Simulation summary

Within DFT (LDA), In₂ScGa₂AlN₆ (space group Cm, monoclinic) (uniaxial strain ∥ [001]: +1%, transverse dimensions constant) is found to have a hole effective mass m_h* harmonically averaged over directions of 1.129 m_e.

WReTe₄ (space group P6̄m2, hexagonal) (at p = 0.5 GPa) was studied in HSEsol, where its theoretical VBM–CBM gap equals 0.00 eV.

Within DFT-PBEsol, cadmium ferrite (space group I4₁/amd, tetragonal) ((001) in-plane biaxial strain of +2%, no out-of-plane cell relaxation) is found to have a maximum site-projected spin moment of 3.739 Bohr magnetons, a strain energy per atom of 8.163 meV/atom and a mean biaxial stress (tension positive) of 5.842 GPa.

Within PBE+U, vanadium pentoxide (space group R3̄m, rhombohedral) is found to have a cell volume per atom of 17.7 Å³/atom. As measured, V2O5 (Pmmn) has a volume of 12.91 Å³/atom (diffraction).

Cs₂PtI₃F₃ (space group Fmm2, orthorhombic) was studied in DFT-r2SCAN, where its cell volume per atom equals 34.3 Å³/atom.

α-boron ([11̄00] axis strained uniaxially by +1.5%) was studied in DFT-PBEsol, where its lowest zone-centre optic mode frequency (negative when imaginary) equals 487.8 cm^-1, its ⟨ε_∞⟩ equals 9.520 and its directionally averaged long-wavelength refractive index equals 3.085. As measured, unstrained B (beta-rhombohedral, R-3m) has an electronic permittivity of 8.4 (polycrystal, short-wavelength side of the 21 um absorption band). As measured, unstrained B (β-B, R-3m) has a refractive index of 3.2 (at 1000 nm).

molybdenum was studied in DFT-PBE, where its cell volume per atom equals 15.8 Å³/atom. Measurements on it find a volume of 15.57 Å³/atom (diffraction).

Within DFT (LDA), Al3B5N8 (space group Pmm2) is found to have a theoretical lowest direct bandgap of 3.557 eV.

MoW3S8 (space group Imm2) (+1.2% uniaxial strain along [001]) was studied in PBE+D3(BJ), where its unit-cell parameter a equals 3.145 Å, its lattice parameter b equals 24.19 Å, its c lattice constant equals 5.526 Å, its calculated density equals 7.141 g/cc, its mean nearest-neighbour distance equals 2.405 Å and its minimum first-shell distance around Mo equals 2.401 Å.

niobium pentoxide (space group P2/m, monoclinic) was studied in HSE06@PBE, where its theoretical lowest direct bandgap equals 4.307 eV. Measurements on Nb2O5 (orthorhombic, Pbam) find a band gap of 3.5 eV.

Sc₂V₂PdCu (space group P4/mmm, tetragonal) was studied in DFT-PBE (remark: doubtful: it includes the strain energy of another functional's geometry), where its formation energy from the elements equals -0.01 eV per atom.

ordered Hg₀.₇₅Zn₀.₂₅Se₀.₅Te₀.₂₅S₀.₂₅ (space group Pm, monoclinic) ((001) in-plane biaxial strain of -2%) was studied in DFT-PBEsol, where its ε_⊥ (normal to the (001) plane) equals 1.783 %.

Ti₄CN₂ (space group I4/mmm, tetragonal) was studied in DFT-PBEsol, where its cell volume per atom equals 10.8 Å³/atom.

Mn6ZnGe (space group P4/mmm) (on the lattice of Mn6SnGe) was studied in DFT-PBE, where its mean nearest-neighbour distance equals 2.620 Å and its Zn-site bond length averaged over the 12 nearest neighbours equals 2.670 Å.

Within SevenNet-0+D3(BJ) (machine-learned potential), reidite (zirconium silicate) (space group I4₁/a, tetragonal) ((001) in-plane biaxial strain of -0.5%) is found to have a strain energy per atom of 0.666 meV/atom and a mean biaxial stress (tension positive) of -2.146 GPa.

Within CHGNet 0.3.0 (machine-learned potential), lutetium nickel borocarbide (space group I4/mmm, tetragonal) is found to have a cell volume per atom of 10.4 Å³/atom.

Ba3NSb (space group Pm-3m) (on the lattice of Sr3NSb) was studied in DFT-PBEsol, where its lowest zone-centre optic mode frequency (negative when imaginary) equals -339.1 cm^-1.

lithium orthoantimonate (space group I4/mmm, tetragonal) ((001) in-plane biaxial strain of +1.6%) was studied in PET-OMAD-S (machine-learned potential), where its strain energy per atom equals 4.507 meV/atom and its mean biaxial stress (tension positive) equals 4.690 GPa.

zinc oxide was studied in DFT-PBE, where its G_H equals 40.97 GPa, its isotropic Young's modulus in the Voigt–Reuss–Hill (VRH) scheme equals 111.2 GPa, its elastic stiffness c11 equals 187.2 GPa, its elastic stiffness c12 equals 108.0 GPa and its elastic stiffness c13 equals 93.03 GPa. Measurements on ZnO (P63mc) find a shear modulus of 45 GPa (wurtzite), a Young's modulus of 124 GPa (298 K), a C11 of 210 GPa (single crystal), a C12 of 117 GPa (wurtzite, 298 K) and a C13 of 105.1 GPa (single crystal, 300 K).

Within PBE+SOC, TaW₂Re (space group F4̄3m, cubic) is found to have a Fermi velocity averaged over the Fermi surface of 4.522 10⁵ m/s.

Within DFT (LDA), silver chromium diselenide (space group R3̄m, rhombohedral) (remark: doubtful) is found to have a DOS near E_F (about ±0.2 eV) of 0.167 states/eV per atom and a spin polarisation in the vicinity of the Fermi level of 90.69 %.

Within DFT-PBEsol, PdNi₇ (space group P2/m, monoclinic) ((001) in-plane biaxial strain of +3%, no out-of-plane cell relaxation) is found to have a magnetization M of 0.61 μB per atom.

MgAl₂SnO₆ (space group R32, rhombohedral) was studied in MACE-MPA-0+D3(BJ) (machine-learned potential) (remark: without LO-TO splitting), where its maximum zone-center phonon frequency (no LO-TO splitting) equals 729 cm^-1.

ordered W₀.₅Mo₀.₅S₁.₅Se₀.₅ (space group P3m1, trigonal) ([0001] axis strained uniaxially by -3%) was studied in PBE+D3(BJ) (remark: doubtful), where its static ε_r equals 13.7.